Simulation summary

| formula | symmetry | case | theory | remark | result | experiment |
|---|---|---|---|---|---|---|
| NaSrSbCl6 | P312, #149 | same cell size and shape as NaCaSbCl6 | HLE17 | doubtful | CBM effective mass 2.42 m₀ | - |
| PbSe | I4/mmm, #139 | - | r2SCAN+rVV10 | - | reflectance at 589 nm 45.49 %; optical constant n at 589 nm 4.886; extinction coefficient k at 589 nm 1.098; optical constant n at 193 nm 1.026; extinction coefficient k at 193 nm 1.176 | PbSe (Fm-3m): refractive index = 4.59 (at 3000 nm, 298 K, reflection coefficient) |
| B2 CoGa | - | uniaxially strained by +3.6% along [001] | r2SCAN-L | - | cell volume per atom 12 Å3/atom | unstrained CoGa (Pm-3m): volume = 11.98 Å³/atom (diffraction) |
| C5H6O2 | P21/c | at 4.5 GPa | PET-OMAD-S+D3(BJ) (machine-learned potential) | - | cell volume per atom 7 Å3/atom | C5H6O2 (P21/c) at ambient pressure: volume = 9.14 Å³/atom (163 K, diffraction) |
| BeCu2GeS4 | I-4, #82 | -1.5% biaxial strain parallel to (001) | r2SCAN | - | median of the optical transition energies 5.531 eV; energy difference ΔE with respect to the unstrained lattice 3.239 meV atom⁻¹; mean biaxial stress (tension positive) -1.922 GPa | - |
| TaAg3 | Fm-3m, #225 | - | r2SCAN | - | formation energy per atom 0.5 eV atom⁻¹ | - |
| Ag2NiSn | P4/nmm, #129 | - | vdW-DF-C09 | - | formation energy per atom 0.0 eV atom⁻¹ | - |
| Ag6GeSO8 | I41/amd | - | PBEsol | doubtful: it includes the strain energy of another functional's geometry | formation energy per atom -0.8 eV atom⁻¹ | - |